HSEsol+SOC gives tetragonal Sc₃ZrSb₂ (space group P4̄m2) a calculated Eg of 0.00 eV.
HSE06+D3(BJ) gives monoclinic N₂S₃O₂ (space group C2/c) a calculated Eg of 2.34 eV.
SCAN+rVV10 predicts that Cd2La2CuAgP4 (space group Cm) has a calculated Eg of 0.54 eV.
Measurements on unstrained Zr2CS (211 MAX phase, hexagonal, P63/mmc) find a band gap of 0 eV (metallic, no gap). HSE gives Zr2CS MAX phase (space group P63/mmc) (-1.5% biaxial strain in the (10-10) plane) a calculated Eg of 0.00 eV.
DFT-LDA predicts that tetragonal Ti₆Al₂C (space group P4/mmm) (in the unit cell of Ti₆Ga₂C) has a calculated Eg of 0.00 eV.
DD-r2SCANH gives CuAu-ordered Ga₀.₅Al₀.₅N (P = 3 GPa) a calculated Eg of 4.92 eV.
HISS+SOC gives orthorhombic LaYC₄ (space group Cmmm) a calculated Eg of 0.00 eV.
HSE predicts that Zr2P2O (space group C2/m) (-3% biaxial strain in the (100) plane) has a calculated Eg of 0.00 eV.
HSE gives trigonal MgCd₅Se₄Te₂ (space group P31m) a calculated Eg of 1.60 eV.
When WS2 (R3m) is measured, the optical gap is 2.07 eV (3R). HSE06+D3 gives 3R-tungsten disulfide (space group R3m) a calculated Eg of 1.72 eV.
DFT-LDA gives monoclinic Sc₂MoAl₂Ga (space group C2/m) (+1.8% shear, axes [010] and [100]) a calculated Eg of 0.00 eV.
In the lab, CrSi2 (C40, P6222) shows a band gap of 0.35 eV (thermal gap, resistivity and Hall effect). DFT-LDA gives CrSi2 (space group I4/mmm) a calculated Eg of 0.00 eV.
HSE gives rhombohedral BaPbO₃ (barium metaplumbate) (space group R3̄) a calculated Eg of 2.72 eV.
HSE predicts that orthorhombic InSnF₅ (space group Immm) ((001) in-plane biaxial strain of +1.5%) has a calculated Eg of 3.21 eV.
B3LYP gives trigonal GaB₂NP₂ (space group P3m1) a calculated Eg of 2.55 eV.
Experimentally, Sc2S3 (Fddd) at ambient pressure has a band gap of 2.8 eV. HSE predicts that Sc2S3 (space group R-3) (at 0.5 GPa) has a calculated Eg of 2.43 eV.